Simulation summary

GGA-PBEsol gives the (010) facet of intermetallic Co2AgCu (#8) (6.5 Å thick film) a density of states within about 0.2 eV of the Fermi level of 1.012 states/eV per atom, a spin polarisation near the Fermi level of -69.48 % and a largest spin moment on one atom of 1.831 μB. optB88-vdW predicts that the (010) facet of Ni2GeSi (#31) (10.7 Å thick film) has a density of states within about 0.2 eV of the Fermi level of 0.470 states/eV per atom. GGA-PBE gives the (100) surface of BaFe2S4 (I4/m) (7.3 Å film) (remark: doubtful) a density of states within about 0.2 eV of the Fermi level of 0.959 states/eV per atom. GGA-PBE gives B31 MnP a density of states within about 0.2 eV of the Fermi level of 0.521 states/eV per atom, a spin polarisation near the Fermi level of -49.98 % and a largest spin moment on one atom of 1.432 μB. When it is measured, the ordered moment is 1.3 μB (for Mn). r2SCAN+SOC predicts that a sheet of MoReS4 (Pm) (3 layers) has a density of states within about 0.2 eV of the Fermi level of 0.452 states/eV per atom. r²SCAN predicts that ZrTiGe2Si2 (#5) has a density of states within about 0.2 eV of the Fermi level of 0.334 states/eV per atom. PBE+D3(BJ) predicts that a freestanding sheet of W3ReS6Se2 (#8) (number of layers: 1) has a density of states within about 0.2 eV of the Fermi level of 0.388 states/eV per atom. GGA-PBEsol gives the (001) facet of η-AuSn4 (#68) (6.4 Å thick film) a density of states within about 0.2 eV of the Fermi level of 0.402 states/eV per atom. GGA-PBEsol predicts that the (110) facet of ScVSi4 (scandium vanadium silicide) (#22) (4.1 Å thick film) has a density of states within about 0.2 eV of the Fermi level of 0.561 states/eV per atom. GGA-PBEsol gives ZrMoN2 (P-6m2) a density of states within about 0.2 eV of the Fermi level of 0.532 states/eV per atom. GGA-PBE predicts that L12 Fe3Ni (Pm-3m) has a density of states within about 0.2 eV of the Fermi level of 1.350 states/eV per atom, a mean Fermi velocity of 2.664 10⁵ m/s, a spin polarisation near the Fermi level of 15.53 % and a largest spin moment on one atom of 1.858 μB. r²SCAN gives 1T-PtSe2 (P-3m1) a density of states within about 0.2 eV of the Fermi level of 0.200 states/eV per atom. optB88-vdW predicts that Ga2NP (#160) has a density of states within about 0.2 eV of the Fermi level of 0.080 states/eV per atom. WC gives intermetallic Fe3Sn (#194) a density of states within about 0.2 eV of the Fermi level of 0.616 states/eV per atom, a spin polarisation near the Fermi level of -4.17 % and a largest spin moment on one atom of 2.323 μB. Measurements on it find an ordered moment of 2.27 μB (single crystal, for Fe, 2 K, SQUID saturation magnetisation per Fe). DFT-LDA gives Bi2Te3-type In2Te3 (#166) a density of states within about 0.2 eV of the Fermi level of 0.290 states/eV per atom. DFT-LDA predicts that a freestanding sheet of GeSe2 (#164) (number of layers: 1) has a density of states within about 0.2 eV of the Fermi level of 0.361 states/eV per atom. r²SCAN predicts that the (10-10) facet of intermetallic LaY (#194) (12.7 Å thick film) has a density of states within about 0.2 eV of the Fermi level of 1.660 states/eV per atom. GGA-PBEsol predicts that the (100) surface of Cu2Sb-type MnAlGe (P4/nmm) (9.6 Å film) has a density of states within about 0.2 eV of the Fermi level of 0.563 states/eV per atom, a spin polarisation near the Fermi level of -14.81 % and a largest spin moment on one atom of 2.521 μB. rev-vdW-DF2 gives the (001) surface of HfZrN2 (I41/amd) (6.8 Å film) a density of states within about 0.2 eV of the Fermi level of 0.403 states/eV per atom. GGA-PBEsol predicts that the (0001) facet of hexagonal close-packed Ni (10.0 Å thick film) has a density of states within about 0.2 eV of the Fermi level of 1.977 states/eV per atom, a spin polarisation near the Fermi level of -82.83 % and a largest spin moment on one atom of 0.657 μB. GGA-PBE predicts that AgS (silver sulfide) (#15) has a density of states within about 0.2 eV of the Fermi level of 0.361 states/eV per atom and a mean Fermi velocity of 5.937 10⁵ m/s. r2SCAN+rVV10 gives the (100) facet of LaMnAs (lanthanum manganese arsenide) (#129) (6.0 Å thick film) a density of states within about 0.2 eV of the Fermi level of 0.727 states/eV per atom, a spin polarisation near the Fermi level of -25.11 % and a largest spin moment on one atom of 2.718 μB. BLYP predicts that the (010) facet of Mo2C (molybdenum carbide) (#60) (12.1 Å thick film) has a density of states within about 0.2 eV of the Fermi level of 0.649 states/eV per atom. GGA-PBEsol predicts that Nb2CN (#166) has a density of states within about 0.2 eV of the Fermi level of 0.314 states/eV per atom and a mean Fermi velocity of 7.263 10⁵ m/s. GGA-PBE predicts that intermetallic W2Re (#69) has a density of states within about 0.2 eV of the Fermi level of 0.750 states/eV per atom and a mean Fermi velocity of 6.771 10⁵ m/s. GGA-PBE gives a film with its surfaces parallel to the (100) planes of IrSi (iridium silicide) (t ≈ 8 Å, outermost Si atoms replaced with Cu) a density of states within about 0.2 eV of the Fermi level of 0.644 states/eV per atom. DFT-LDA predicts that a (001) film of VNi2 (about 8 Å thick, with Pt for the outermost Ni) has a density of states within about 0.2 eV of the Fermi level of 1.073 states/eV per atom. GGA-PBEsol predicts that MgAgAs-type LuAuSn has a density of states within about 0.2 eV of the Fermi level of 0.071 states/eV per atom. DFT-LDA gives the (100) facet of rutile VO2 (9.1 Å thick film) a density of states within about 0.2 eV of the Fermi level of 0.472 states/eV per atom, a spin polarisation near the Fermi level of 65.31 % and a largest spin moment on one atom of 1.288 μB. WC predicts that the (010) facet of PdNiSi2 (palladium nickel silicide) (#31) (10.7 Å thick film) has a density of states within about 0.2 eV of the Fermi level of 0.323 states/eV per atom. optB88-vdW gives the (010) facet of intermetallic TiTaAl4 (#38) (3.9 Å thick film) a density of states within about 0.2 eV of the Fermi level of 0.660 states/eV per atom. DFT-LDA predicts that ZrTaC2 (zirconium tantalum carbide) (#166) has a density of states within about 0.2 eV of the Fermi level of 0.285 states/eV per atom and a mean Fermi velocity of 7.187 10⁵ m/s.